Simulation summary

PbHf3O4H6 (Fm-3m), at 12 GPa / DFT (PBEsol) / lattice constant a 10.28 Å / density 9.942 g/cm³ / mean distance to the nearest neighbour 2.035 Å
monoclinic Na6ZnSn2 (C2/m, #12) / DFT (PBEsol) / formation energy -0.16 eV per atom
monoclinic Sc4In3N7 (C2/m, #12) / r2SCAN+D3(BJ) / formation energy -1.28 eV per atom
L12 AgAu3 (Pm-3m, #221) / DFT (PBEsol) / Poisson's ratio (Hill average) 0.411 / longitudinal speed of sound in a polycrystal 3.423 km/s / transverse speed of sound in a polycrystal 1.330 km/s / elastic Debye temperature 175.1 K
MnFe2Ni3 (C2/m), -1.5% biaxial strain in the (100) plane, other dimensions held / BLYP / density of states within about 0.4 eV of the Fermi level 1.010 states/eV per atom / spin polarisation near the Fermi level 9.68 % / largest spin moment on one atom 2.495 μB
MnNbSi2 (P21) / MACE-MPA-0 (machine-learned potential) / formation energy -0.40 eV per atom
tetragonal CuNi3Zn4 (I4/mmm, #139), biaxially strained by +1.6% in the (001) plane / r2SCAN meta-GGA / volume 11.9 Å³ per atom
SnSi2Ge3 (Imm2), -2.4% biaxial strain in the (001) plane / MACE-MPA-0 (machine-learned potential) / lowest optical phonon at the zone centre (negative if imaginary) 73.83 cm⁻¹
NiFe (R-3m) / MACE-MPA-0 (machine-learned potential) / volume 11.5 Å³ per atom [measured: NiFe (P4/mmm): volume = 11.49 Å³/atom (diffraction)]
rhombohedral Sc2Se3 (R-3m, #166) / r2SCAN+rVV10 / mean electron effective mass 0.63 electron masses
rhombohedral PbC (R-3m, #166) / r2SCAN meta-GGA / density of states within about 0.2 eV of the Fermi level 0.328 states/eV per atom / mean Fermi velocity 7.965 10⁵ m/s
tetragonal HfZr3O8 (P-4m2, #115) / PBE0@PBE / computed smallest direct gap 6.893 eV
monoclinic CdMnO2 (C2/m, #12), under uniaxial strain of +1.6% in the [100] direction / DFT (PBE) / net magnetic moment 0.00 μB per atom
tetragonal CsGeClI2 (P4/mmm, #123) / r2SCAN meta-GGA / elastic constant C33 51.08 GPa / elastic constant C44 12.67 GPa / Poisson's ratio (Hill average) 0.253 / longitudinal speed of sound in a polycrystal 3.102 km/s / transverse speed of sound in a polycrystal 1.785 km/s / elastic Debye temperature 175.7 K
hexagonal RuTiCN (P63mc, #186) / r2SCAN meta-GGA / lattice constant a 2.972 Å / lattice constant c 11.15 Å / density 6.812 g/cm³ / mean distance to the nearest neighbour 1.989 Å / shortest distance from C to its first shell of neighbours 2.022 Å / longest distance from C to its first shell of neighbours 2.339 Å
tetragonal BaSnHf2O6 (P4/mmm, #123) / DFT (PBE) (remark: doubtful) / mean electron effective mass 0.82 electron masses